{"compound": "Ba3AgVO6", "space_group": "R-3c", "method": "PBE+U", "magnetization M [μB per atom]": 0.00}
{"compound": "hexagonal Ni10ZrSr", "space_group": "P6/mmm", "method": "PET-OMat-S (machine-learned potential)", "remark": "without LO-TO splitting", "highest phonon wavenumber at q = 0 (without LO–TO splitting) [cm^-1]": 351}
{"compound": "trigonal Al3P2As", "space_group": "P3m1", "system": "-1% [0001] uniaxial strain", "method": "DFT-PBE", "lowest zone-centre optic mode frequency (negative when imaginary) [cm^-1]": 53.57, "average ε_∞": 8.572}
{"compound": "monoclinic Al9Mn2Ba", "space_group": "C2/c", "method": "DFT-PBE", "maximum local spin moment [Bohr magnetons]": 2.310}
{"compound": "2H-PbI2", "space_group": "P-3m1", "system": "ε_biax = -3% in the (0001) plane", "method": "DFT (LDA)", "calculated minimum direct band gap [eV]": 2.086, "observed": "unstrained PbI2 (P-3m1): band gap = 2.3 eV"}
{"compound": "hexagonal AlHf", "space_group": "P-6m2", "system": "-2% [1-100] uniaxial strain", "method": "DFT-PBEsol", "length of lattice vector a [Å]": 2.990, "unit-cell edge length c [Å]": 4.831, "density ρ [g/cm³]": 8.971, "mean NN distance [Å]": 2.971, "shortest Hf–neighbor distance in the first coordination shell [Å]": 2.971, "longest Hf–X distance (X = first-shell neighbor) [Å]": 3.068, "observed": "unstrained AlHf (amorphous): density = 8.34 g/cm³ (mechanically alloyed powder, hot pressed to full density)"}
{"compound": "rhombohedral SnFe4Ti2C", "space_group": "R-3m", "method": "DFT-PBEsol", "cell volume per atom [Å³ per atom]": 11.5}
{"compound": "LaMnZn2", "space_group": "P4/mmm", "system": "on the lattice of LaMnAu2", "method": "LDA (VWN)", "magnetization M [μB per atom]": 0.84}
{"compound": "GaCu2InO4", "space_group": "P-3m1", "method": "r2SCAN+D3(BJ)", "formation enthalpy [eV/atom]": -1.37}
{"compound": "orthorhombic BiGaZr2", "space_group": "Amm2", "system": "shear strain of +1.5% between the [001] and [010] directions", "method": "DFT-PBEsol", "mean NN distance [Å]": 2.748, "shortest Ga–neighbor distance in the first coordination shell [Å]": 2.639, "longest Ga–X distance (X = first-shell neighbor) [Å]": 2.860}
{"compound": "rhombohedral SnBi2MgO6", "space_group": "R3", "method": "MACE-MPA-0 (machine-learned potential)", "bulk elastic modulus [GPa]": 86}
{"compound": "orthorhombic Ni2PtMn", "space_group": "Pmmm", "system": "+0.5% [001] uniaxial strain", "method": "DFT-PBE", "longest Mn–X distance (X = first-shell neighbor) [Å]": 2.696, "average strain perpendicular to the loading direction [%]": -0.166}
{"compound": "orthorhombic CdZnSeTe", "space_group": "Pmm2", "system": "+2% [010] uniaxial strain", "method": "PBE+D4", "cell volume per atom [Å³ per atom]": 28.9}
{"compound": "orthorhombic Ge4Si", "space_group": "Imma", "method": "mBJ", "calculated VBM–CBM gap [eV]": 0.99, "observed": "Ge0.8Si0.2 (diamond, random alloy, Fd-3m): band gap = 0.85 eV (300 K)"}
{"compound": "monoclinic RuNiDy2O6", "space_group": "P2_1/c", "method": "PBE+U", "formation enthalpy [eV/atom]": -2.69}
{"compound": "tetragonal PbHfSr2O6", "space_group": "P4/m", "method": "DFT-PBE", "cell volume per atom [Å³ per atom]": 14.6}